Calculated properties

Crystal & Symmetry & Theory & V/N [Å^3/atom] & experiment \\
\hline
orthorhombic Au1 Cu1 I4 K2 & Fmm2, #42 & r2SCAN+rVV10 & 37 & - \\
tetragonal Al2 Ba1 F8 & I4/mmm, #139 & r2SCAN & 14 & - \\
tetragonal Ba1 La2 O5 Zn1 & I4/mcm, #140 & r2SCAN & 15 & volume = 15.37 Å³/atom (diffraction) \\
BaSrB4C4 & P4/m & r2SCAN & 13 & - \\
V$_{2}$AlC MAX phase & P6$_{3}$/mmc, #194 & r2SCAN+rVV10 & 12 & - \\
CsB2C4 & P-62m & r2SCAN & 16 & - \\
CaRh6BeSi3 & P-6m2 & r2SCAN & 14 & - \\
trigonal Cl6 Hg4 Zr1 & P$\bar{3}$1m, #162 & r2SCAN+rVV10 & 24 & - \\
tetragonal Bi2 Pd2 Rb1 & I4/mmm, #139 & r2SCAN+rVV10 & 28 & - \\
Pd2TlIn & Fm-3m & r2SCAN & 18 & - \\
orthorhombic B2 Ta1 Zr1 & Amm2, #38 & r2SCAN & 12 & - \\
monoclinic Li1 O5 Si1 U1 & Cc, #9 & r2SCAN & 14 & - \\
tetragonal Ge1 Hg1 S4 Zn1 & I$\bar{4}$, #82 & r2SCAN & 23 & - \\
CoCu2AgAu7O2 & P3m1 & r2SCAN+rVV10 & 15 & - \\
orthorhombic Co1 Ga2 Pa1 & Cmcm, #63 & r2SCAN & 17 & - \\
tetragonal Ge1 Sc4 Sn2 & I$\bar{4}$2d, #122 & r2SCAN & 23 & - \\